Q: What does PBE+D3(BJ) give for BiNbSi2 [P63mc]?
A: The formation enthalpy is 0.7 eV atom⁻¹.

Q: What does DFT-PBEsol give for Al4PAs3 [Amm2] (-2.4% biaxial strain in the (001) plane, other dimensions held)?
A: The strain energy Es is 14.47 meV atom⁻¹ and the average in-plane stress (σxx + σyy)/2 (tensile > 0) is -4.512 GPa.

Q: What does HSE06@PBE give for W3MoS8 [Pmm2] (-1.5% biaxial strain in the (010) plane)?
A: The calculated minimum direct energy gap is 1.842 eV.
In the lab, Mo0.25W0.75S2 (alloy, P63/mmc) shows an optical gap of 1.9 eV (1 layer, reflectance contrast at room temperature).

Q: What does LAK give for Pd (palladium)?
A: The mean atomic volume is 16 Å3/atom.
As measured, Pd (Fm-3m) has a volume of 14.71 Å³/atom (diffraction).

Q: What does PBE+D3(BJ) give for W3MoS2Se6 [Pm] (+3% uniaxial strain along [010])?
A: The maximum first-shell Mo–neighbour separation r_max is 2.542 angstrom and the mean lateral strain ε_lat is -0.531 %.

Task: estimate the DFT-PBEsol result for Cd3Zn3STe5 [Cm] (-0.5% biaxial strain in the (001) plane).
Answer: maximum first-shell S–neighbour separation r_max 2.547 angstrom and εzz (z normal to the (001) plane) 0.345 %

Q: What does PBE+D3(BJ) give for In2SeS [Pm] (-1% uniaxial strain along [100]) (remark: doubtful)?
A: The mean high-frequency relative permittivity is 7.758 and the n∞ (orientational average) is 2.785.

Q: What does DFT-PBEsol give for WMoN2 [P3m1] (-1% biaxial strain in the (10-10) plane)?
A: The mean atomic volume is 10 Å3/atom.

Task: estimate the DFT-PBE result for AgScTe2 [P4/mmm] (at 1 GPa).
Answer: calculated band gap Eg 0.0 eV

Task: estimate the PBE+D3(BJ) result for CdSnO2 [P4/nmm].
Answer: effective mass of electrons 0.59 m_0

Task: estimate the DFT-r2SCAN result for Ge5SiN8 [I-4] (+1% biaxial strain in the (001) plane).
Answer: strain energy Es 2.104 meV atom⁻¹ and average in-plane stress (σxx + σyy)/2 (tensile > 0) 3.034 GPa

Q: What does SCAN give for TiMo3S8 [P-6m2]?
A: The electronic density of states near the Fermi level (within about 0.4 eV) is 0.113 states/eV per atom.

Q: What does DFT-PBE give for Ni3Ag3Sn2 [P-4m2] (-2% biaxial strain in the (110) plane)?
A: The mean atomic volume is 16 Å3/atom.

Task: estimate the DFT-PBE result for GeSi2N4 [Pm] (+1.6% biaxial strain in the (001) plane, other dimensions held).
Answer: mean NN distance 1.779 angstrom, min. Si–1NN distance 1.737 angstrom and maximum first-shell Si–neighbour separation r_max 1.808 angstrom

Q: What does DFT-r2SCAN give for ZnB4Pb [Pmmm]?
A: The electronic density of states near the Fermi level (within about 0.2 eV) is 0.243 states/eV per atom.

Task: estimate the DFT-r2SCAN result for a 2D sheet of GaN (gallium nitride).
Answer: electron affinity (EA) 3.0 eV